Cl6LiRbTe(11-20) surface (P312) (6.6 Å slab) was studied in DFT-HSE06, where its average nearest-neighbour interatomic distance equals 2.435 Å, its film thickness (nucleus to nucleus) equals 5.399 Å and its minimum atomic pair distance r_min equals 2.164 Å.
Within DFT-PBEsol, MgZr2In (I4/mmm) is found to have an electronic DOS in a window of about ±0.2 eV centered on the Fermi energy of 0.912 states/eV per atom, a mean carrier speed at the Fermi energy of 3.772 10⁵ m/s, an arithmetic mean of the Voigt and Reuss shear moduli of 36.81 GPa, a Young's modulus (Voigt–Reuss–Hill average) of 96.94 GPa, a single-crystal elastic constant C11 of 130.2 GPa and a single-crystal elastic constant C12 of 62.57 GPa.
Within vdW-DF3-opt2, iron incorporated on the silicon sublattice in tantalum silicide (Ta2Si) (I4/mcm) (site fraction 1/8) is found to have an electronic DOS in a window of about ±0.4 eV centered on the Fermi energy of 0.597 states/eV per atom.
A neutral nitrogen vacancy defect (next to 3 In and 1 Y) in yttrium indium gallium nitride (YIn6GaN8) (P-42m) (relative to the pure elements, supercell of 32 atoms) was studied in DFT-r2SCAN, where its defect formation enthalpy ΔHf equals 1.87 eV.
Within DFT-HSE06, a neutral Cr vacancy (4-fold site) in KCr3O8 (P-1) (36-atom cell) is found to have a theoretical maximum gap around the Fermi energy of 1.234 eV, a theoretical E_LUMO − E_HOMO of 1.234 eV, a total spin magnetic moment of the cell of 5 μB and a highest spin moment of any atom of 2.544 μB.
Within DFT-r2SCAN, Hf4NO(001) surface (P21/c) (14.0 Å slab) is found to have an average nearest-neighbour interatomic distance of 2.194 Å, a film thickness (nucleus to nucleus) of 12.76 Å and a minimum atomic pair distance r_min of 2.074 Å.
Within DFT-r2SCAN, InAu5Sb2 (P21/m) is found to have an electronic DOS in a window of about ±0.4 eV centered on the Fermi energy of 0.337 states/eV per atom.
Within DFT-PBEsol, a neutral tin vacancy defect (next to 1 S and 3 Se) in a sheet of SSe3Sn3 (28-atom supercell) (remark: doubtful) is found to have an electron affinity χ of 4.67 eV.
Within r²SCAN+D3(BJ), Cl5Cs2FIr(100) surface (I4mm) (7.1 Å slab) is found to have an electron affinity χ of 5.76 eV.
The (001) facet of barium iridium germanide (BaIr4Ge6) (I-42m) (13.4 Å slab) was studied in HSE12 (remark: doubtful: it includes the strain energy of another functional's geometry), where its surface formation energy equals 1.15 J m⁻².
Within PET-OMAD-S (machine-learned potential), intermetallic LaAg5Zn7 (C2) (remark: without LO-TO splitting) is found to have a highest phonon wavenumber at q = 0 (without LO–TO splitting) of 243 cm-1.
I substituting for Se in Ba4BiSe2 (I41/amd) (1 in 8) was studied in DFT-r2SCAN, where its electronic DOS in a window of about ±0.4 eV centered on the Fermi energy equals 0.667 states/eV per atom.
intermetallic MnNi6Al (P4/mmm) was studied in MGGAC, where its total magnetic moment per atom equals 0.83 μB per atom. Experiment gives Mn0.5Al0.5Ni3 (alloy, Pm-3m) a saturation moment per atom of 0.465 μB (Spontaneous magnetisation extrapolated to 0 K).
Nickel incorporated on the palladium sublattice in yttrium palladium germanide (YPdGe2) (C2/m) (site fraction 1/8) was studied in DFT-HSE06 (remark: doubtful: the cells may differ in a second way, such as a distortion that only some of them made, so their differences needn't come from the stated change), where its electronic DOS in a window of about ±0.4 eV centered on the Fermi energy equals 0.261 states/eV per atom.
Within r²SCAN+SOC, a neutral nitrogen interstitial defect in intermetallic NbCuAl2 (P4/mmm) (relative to the pure elements, supercell of 32 atoms) (remark: doubtful: it includes the strain energy of another functional's geometry) is found to have a defect formation enthalpy ΔHf of 0.20 eV.
intermetallic Zr4NiBi2(101) surface (I4/mcm) (11.5 Å slab) was studied in DFT-PBEsol, where its WF equals 3.58 eV.
Within DFT-PBEsol, LaRhNiSnSb (P4/nmm) (remark: without LO-TO splitting) is found to have a highest phonon wavenumber at q = 0 (without LO–TO splitting) of 251 cm-1.
Within DFT-HSE06, Sb substituting for Bi (11-fold site) in a sheet of CuBi (1 in 16) is found to have a substitution energy E_sub of 0.07 eV.
The (110) surface of Fe2PtAu (P4/mmm) (5.7 Å film) was studied in EAM (force field), where its surface formation energy equals 1.99 J m⁻².
Within BLYP, yttrium palladium germanide (Y2PdGe) (P21/m) (remark: doubtful: it includes the strain energy of another functional's geometry) is found to have an E_f of -0.93 eV atom⁻¹.
plutonium boride (PuB12) (Fm-3m) was studied in DFT (LDA), where its electronic DOS in a window of about ±0.4 eV centered on the Fermi energy equals 0.290 states/eV per atom, its spin polarization ratio near the Fermi energy equals 31.21 % and its highest spin moment of any atom equals 4.177 μB.
CN3VW3 (P3m1) was studied in DFT-HSE06, where its electronic DOS in a window of about ±0.2 eV centered on the Fermi energy equals 0.374 states/eV per atom.
Within DFT-HSE06, V4AuSiC2 (P-6m2) (remark: doubtful: it includes the strain energy of another functional's geometry) is found to have an E_f of -0.55 eV atom⁻¹.
A (100) film of Sc3PdO (about 9 Å thick (on the ordered crystal's own axes), with Bi for the outermost Sc) was studied in HSEsol+SOC, where its theoretical energy gap equals 0.00 eV.